Calculated properties

wurtzite InAs (P63mc) | DFT-HSE06 | theoretical band-gap energy 0.47 eV [measured: InAs (wurtzite, P63mc): band gap = 0.44 eV (nanostructure, 300 K, polarized photocurrent spectroscopy)]
GaNi (P6/mmm), spin-orbit: if heavy | DFT-r2SCAN | line resistivity at 8 nm linewidth and 300 K (square cross-section, r2SCAN with any spin-orbit coupling correction) 6.5 μΩ-cm
Ag4Cs7 (C2/m) | DFT-PBEsol | net magnetization 0.00 μ_B/atom
tetragonal ReTlO4, start: r²SCAN | GW (G₀W₀@r2SCAN) | theoretical band-gap energy 5.06 eV
CuPt-ordered In0.5Ga0.5P (R3m) | DFT-r2SCAN | G-modulus 43 GPa | elastic modulus 108 GPa
GaCr6TmGe5 (Pm), double counting: fixed, bands: r2scan, kelvin: 600 | r2SCAN+DMFT at 600 K with a fixed double counting, paramagnetic, with an assumed rate for phonons (remark: with mostly assumed scattering) | DMFT resistivity at 600 K 92 μΩ-cm
Ag3Sn2Ge3P6 (I-43m) | DFT-HSE06 | theoretical Eg (direct) 0.49 eV
ZnPd3 (P4/mmm) | DFT (LDA) | compression modulus 207 GPa
monoclinic NbYO4 | HSEsol | theoretical band-gap energy 5.17 eV [measured: band gap = 4.1 eV]
double perovskite WMnBa2O6 (Fm-3m) | Boltzmann equation in r2SCAN+U (remark: without scattering by spins) | κ_lat anisotropy ratio (max/min) at room temperature from BTE calculations using r2SCAN with a Hubbard U correction 1.00 | r2SCAN+U phonon thermal conductivity at room temperature in the direction of poorest heat conduction 4.30 W/(m·K) | average lattice thermal conductivity at room temperature from the Boltzmann transport equation with r2SCAN+U 4.31 W/(m·K)
Cs4Mg3Br2Cl8 (Cmce) | DFT-r2SCAN | formation energy from the elements -2.21 eV per atom
Zn2CdSb3 (P21/c) | DFT-r2SCAN | volumetric mass density 6.17 g/cm³ | E_coh 2.01 eV per atom
NdTa2O6 (Pmma) | r2SCAN, for the best-conducting or the mean polarisation | lowest plasmon energy for the most conductive or the average polarisation 2.00 eV
NpInBa2S6 (P21/c) | DFT-r2SCAN | mean atomic volume 26.4 Å³ per atom
SnCsAs (P63mc) | DFT-r2SCAN | compression modulus 27 GPa
IrTaGe (F-43m), (3 3 1) surface plane | DFT-r2SCAN (remark: may be polar) | surface energy 2.52 J/m²